Simulation summary

Compound & Space group & Method & Result & expt. \\
\hline
FeNi6Pt2 & C2/m & r2SCAN & energy of formation -0.12 eV/atom & - \\
BiLaO$_2$I$_2$(001) surface & P4mm & r2SCAN+D4 & surface energy 0.12 J/m2 & - \\
Sr$_2$CuAs$_2$O$_8$ & C2/m & PBEsol & energy of formation -1.89 eV/atom & - \\
ScHfGe & I4/mmm & r2SCAN & density 8.07 g/cm³; energy above competing phases 117 meV/atom; cohesive energy 5.44 eV/atom; states at Fermi level 1.06 per eV per atom & - \\
Lu4GaTe3 & P2/c & r2SCAN & energy of formation -1.22 eV/atom & - \\
CsAlW$_2$O$_8$ (cesium aluminum tungstate) & R$\bar{3}$m & r2SCAN & volume 19.8 Å³/atom & - \\
AgSmS$_2$ & Pnma & r2SCAN & density 5.59 g/cm³; energy above competing phases 3 meV/atom & - \\
Mo$_3$Zn$_2$O$_8$ & P6$_3$mc & HSE06 & calculated least direct gap 2.99 eV; calculated band gap with spin-orbit coupling 2.99 eV; density 6.38 g/cm³ & smallest direct gap = 1.9 eV (single crystal, photoelectrochemical photocurrent spectrum), band gap = 1.9 eV \\